DFT results

ordered Sn0.25Si0.75 (space group P3m1) / PBEsol / volume: 23 Å³/atom
zinc-blende AlAs (space group F-43m), -1.5% uniaxial strain along [110] / LDA / volume: 22 Å³/atom; vs measured: unstrained AlAs (F-43m): volume 22.67 Å³/atom (diffraction)
alpha-calcium metal, -1.5% (001) biaxial strain / PBEsol / volume: 40 Å³/atom; vs measured: unstrained Ca (Fm-3m): volume 43.63 Å³/atom (299 K, diffraction)
Ti2CN (space group P4/mmm) / PET-OMat-S (machine-learned potential) / volume: 10 Å³/atom
CaCd2 (space group P6/mmm) / MACE-MPA-0 (machine-learned potential) / volume: 27 Å³/atom
rock-salt strontium monotelluride (space group Fm-3m), at p = 4 GPa / PBE+D3 / volume: 33 Å³/atom
YGaN2 (space group P-4m2), at p = 2.5 GPa / PET-MAD-S 1.6 (machine-learned potential) / volume: 14 Å³/atom
3C-SiC (space group F-43m), at 3 GPa / PBE / volume: 10 Å³/atom; vs measured: SiC (F-43m) at ambient pressure: volume 10.35 Å³/atom (diffraction)
NaNbS2 (space group P6_3/mmc), uniaxially strained by -0.5% along [0001] / PET-OMat-S+D3(BJ) (machine-learned potential) / volume: 17 Å³/atom; vs measured: unstrained NaNbS2 (P63/mmc): volume 17.81 Å³/atom (diffraction)
VNbCN (space group R3m) / MACE-MPA-0 (machine-learned potential) / volume: 10 Å³/atom
altaite (lead(II) telluride) / LDA / volume: 32 Å³/atom; vs measured: volume 33.60 Å³/atom (diffraction)
NaCl-type calcium sulphide, at p = 1 GPa / PBE+D3 / volume: 22 Å³/atom; vs measured: CaS (Fm-3m) at ambient pressure: volume 23.03 Å³/atom (diffraction)